DFT results

formula & space group & system & method & remark & result & measured \\
\hline
InB$_3$P$_3$As & No. 8 & +1% biaxial strain in the (001) plane, other dimensions held & GFN1-xTB (tight binding) & - & density of states within about 0.2 eV of the Fermi energy 0.035 states/eV per atom & - \\
TiMo$_2$S$_6$ & No. 8 & +2% biaxial strain in the (100) plane, other dimensions held & r2SCAN+D3(BJ) & - & density of states within about 0.2 eV of the Fermi energy 0.304 states/eV per atom; energy relative to the unstrained structure 7.969 meV atom⁻¹; half-trace of the in-plane stress tensor (compression negative) 3.544 GPa & - \\
PtCo2 & Fd-3m & spins tetrahedral & LDA & - & density of states within about 0.2 eV of the Fermi energy 2.352 states/eV per atom; maximum atom-resolved spin moment 1.162 Bohr magnetons; ΔE with respect to the parallel-spin start 230.2 meV per Co atom & - \\
LuC$_2$ & No. 15 & - & HSE06 & - & density of states within about 0.2 eV of the Fermi energy 0.211 states/eV per atom & - \\
C15 NbCo2 & Fd-3m & - & TASK & - & density of states within about 0.2 eV of the Fermi energy 1.403 states/eV per atom & - \\
TiCo2Sn & P4/mmm & - & r²SCAN & - & density of states within about 0.2 eV of the Fermi energy 0.199 states/eV per atom; average v$_F$ 5.509 10⁵ m/s; spin polarization ratio near the Fermi energy 77.95 %; maximum atom-resolved spin moment 1.292 Bohr magnetons & TiCo2Sn (Fm-3m): ordered moment = 1.03 μB (for Co, Moment per Co) \\
Pt4Al5Ge & Cmmm & on the lattice of Ru4Al5Ge & vdW-DF-C09 & - & density of states within about 0.2 eV of the Fermi energy 0.249 states/eV per atom & - \\
FeCo2Ni & I-4m2 & -1.6% biaxial strain in the (001) plane & HISS & doubtful: the run may have ended in a false, metastable or unconverged electronic or spin state & density of states within about 0.2 eV of the Fermi energy 0.444 states/eV per atom; spin polarization ratio near the Fermi energy -57.27 %; maximum atom-resolved spin moment 3.236 Bohr magnetons & - \\
Hf$_2$GaC & No. 160 & - & PBEsol & doubtful: the average over energy may be far from the value at the Fermi level itself, and can even change the other way & density of states within about 0.2 eV of the Fermi energy 0.273 states/eV per atom & - \\
Ca2FeMoO6 & P4/mmm & on the lattice of Sr2FeMoO6 & vdW-DF & - & density of states within about 0.2 eV of the Fermi energy 0.267 states/eV per atom; spin polarization ratio near the Fermi energy -52.39 %; maximum atom-resolved spin moment 3.454 Bohr magnetons & unstrained Ca2FeMoO6 (P21/c): ordered moment = 4 μB (for Fe, neutron diffraction) \\
Nb$_2$Pt$_7$ & No. 12 & - & OFR2 & - & density of states within about 0.2 eV of the Fermi energy 0.792 states/eV per atom & - \\
IrPb$_2$ & No. 225 & - & HSE06 & - & density of states within about 0.2 eV of the Fermi energy 0.330 states/eV per atom; average v$_F$ 9.235 10⁵ m/s & - \\
Ir3Si2 & P-3m1 & - & LDA (VWN) & - & density of states within about 0.2 eV of the Fermi energy 0.208 states/eV per atom & - \\
Y2CoNi4Si3 & P-4m2 & -1% uniaxial strain along [100] & SOGGA & - & density of states within about 0.2 eV of the Fermi energy 0.822 states/eV per atom; spin polarization ratio near the Fermi energy -21.22 %; maximum atom-resolved spin moment 1.482 Bohr magnetons; energy relative to the unstrained structure 0.832 meV atom⁻¹; σ (uniaxial, tension positive) -1.432 GPa & - \\
CrNi$_5$Cu$_2$ & No. 139 & - & r²SCAN & - & density of states within about 0.2 eV of the Fermi energy 0.816 states/eV per atom; spin polarization ratio near the Fermi energy -14.07 %; Hill shear modulus 91.47 GPa; polycrystalline Young's modulus (Hill) 237.2 GPa; stiffness matrix element C11 265.9 GPa; stiffness matrix element C12 160.2 GPa & - \\
RbNa$_2$Bi & No. 63 & - & PBEsol & - & density of states within about 0.2 eV of the Fermi energy 0.140 states/eV per atom; Hill shear modulus 4.49 GPa; polycrystalline Young's modulus (Hill) 11.47 GPa; relative energy E$_{rel}$ (reference: Fm$\bar{3}$m structure) 25.69 meV atom⁻¹; Voigt-Reuss-Hill Poisson ratio ν$_{VRH}$ 0.278; polycrystalline P-wave velocity 2.035 km s⁻¹ & - \\
CdIrSn$_2$ & No. 63 & - & SCAN & - & density of states within about 0.2 eV of the Fermi energy 0.309 states/eV per atom & - \\
Np$_2$Rh$_2$Zn & No. 127 & - & optPBE-vdW & - & density of states within about 0.2 eV of the Fermi energy 2.557 states/eV per atom; spin polarization ratio near the Fermi energy 73.72 %; maximum atom-resolved spin moment 3.554 Bohr magnetons & - \\
Mo$_2$CrTaN$_4$ & No. 164 & - & HSE06 & - & density of states within about 0.2 eV of the Fermi energy 0.263 states/eV per atom; Hill shear modulus 240.2 GPa; polycrystalline Young's modulus (Hill) 586.8 GPa; stiffness matrix element C11 652.1 GPa; stiffness matrix element C12 212.8 GPa; stiffness matrix element C13 160.4 GPa & - \\
Y$_2$In$_2$Ge$_2$N & No. 139 & - & optB88-vdW & - & density of states within about 0.2 eV of the Fermi energy 0.352 states/eV per atom & - \\
VMo$_2$S$_4$Te$_2$ & No. 156 & on the lattice of WMo2S4Te2 & rev-vdW-DF2 & - & density of states within about 0.2 eV of the Fermi energy 0.347 states/eV per atom; spin polarization ratio near the Fermi energy -40.04 %; maximum atom-resolved spin moment 0.611 Bohr magnetons & - \\
HfIrIn$_5$ & No. 123 & - & HSE06 & - & density of states within about 0.2 eV of the Fermi energy 0.363 states/eV per atom & - \\
Zr$_3$Ti$_3$Sn$_2$Ga & No. 189 & - & r2SCAN+SOC & - & density of states within about 0.2 eV of the Fermi energy 0.739 states/eV per atom & - \\
NbAl$_6$ & No. 12 & +1.6% uniaxial strain along [001] & PBEsol & - & density of states within about 0.2 eV of the Fermi energy 0.479 states/eV per atom; energy relative to the unstrained structure 2.175 meV atom⁻¹; σ (uniaxial, tension positive) 2.724 GPa & - \\
TaPt$_2$Ni & No. 139 & +3% uniaxial strain along [001], other dimensions held & BEEF-vdW & - & density of states within about 0.2 eV of the Fermi energy 0.447 states/eV per atom; average v$_F$ 4.633 10⁵ m/s; energy relative to the unstrained structure 14.28 meV atom⁻¹; σ (uniaxial, tension positive) 9.997 GPa & - \\
ordered Ge$_{1.5}$Sn$_{1.5}$C$_2$ & No. 160 & - & r²SCAN & - & density of states within about 0.2 eV of the Fermi energy 0.256 states/eV per atom & - \\
Zr$_2$C$_3$ & No. 63 & - & optB86b-vdW & - & density of states within about 0.2 eV of the Fermi energy 0.178 states/eV per atom & - \\
Mg$_4$RuCu$_3$ & No. 123 & on the lattice of Mg4RuAg3 & LDA & - & density of states within about 0.2 eV of the Fermi energy 0.625 states/eV per atom & - \\
Au$_4$Ag & No. 87 & - & r²SCAN & - & density of states within about 0.2 eV of the Fermi energy 0.258 states/eV per atom & - \\
MgLa2Zn3 & P4/mmm & +4.5% shear strain between [110] and [001] & AM05 & - & density of states within about 0.2 eV of the Fermi energy 0.817 states/eV per atom & - \\
LaCo & P63/mmc & +1% biaxial strain in the (0001) plane & optB88-vdW & - & density of states within about 0.2 eV of the Fermi energy 0.701 states/eV per atom; average v$_F$ 3.600 10⁵ m/s; spin polarization ratio near the Fermi energy 7.30 %; maximum atom-resolved spin moment 0.607 Bohr magnetons & - \\
Mg$_2$Y$_3$Al & No. 164 & - & MGGAC & - & density of states within about 0.2 eV of the Fermi energy 0.701 states/eV per atom & - \\